When the (110) surface of Ta3Nb4 (I4/mmm) (7.0 Å film) is calculated with DFT-HSE06, the work function is 4.82 eV.

When a (100)-oriented BaPtGa3 surface (I4mm, tetragonal) (13.4 Å film) is calculated with DFT-r2SCAN, the surface energy γ is 0.87 J/m2.

We ran r2SCAN+D3(BJ) on Pt3TeSe2S3 (Cm, monoclinic) and found that its mean S–neighbor distance (3 nearest neighbors) is 2.424 Å and its mean Se–neighbor distance (3 nearest neighbors) is 2.508 Å.

When a neutral aluminum-on-hafnium antisite (AlHf) in Hf2AlN MAX phase (P63/mmc, hexagonal) (32-atom cell) is calculated with DFT-r2SCAN, the mean outward relaxation of the nearest neighbours around the defect is -0.086 Å and the maximum host-atom displacement is 0.095 Å.

We ran optB88-vdW on a neutral platinum vacancy defect (VPt) (site 4 of 5) in Pt5S4Se5Te (P3m1, trigonal) (45-atom cell, from the pure elements) (remark: doubtful: it includes the strain energy of another functional's geometry) and found that its E_form is 2.66 eV.

When neutral interstitial arsenic (As_i) in Ga3AsSb2 (Pmm2, orthorhombic) (24-atom cell) is calculated with DFT-HSE06, the computed maximum bandgap in the neighbourhood of the Fermi energy is 0.224 eV and the computed occupied-unoccupied gap is 0.000 eV.

We ran DFT-HSE06 on Mg3N2 (Ia-3) and found that its computed maximum bandgap in the neighbourhood of the Fermi energy is 2.761 eV and its computed occupied-unoccupied gap is 2.761 eV. When it is measured, the band gap is 2.8 eV.

We ran DFT-PBEsol on a (100)-oriented Pt3Ni surface (I4/mmm, tetragonal) (5.7 Å film) and found that its magnetic moment is 0.37 Bohr magnetons per atom.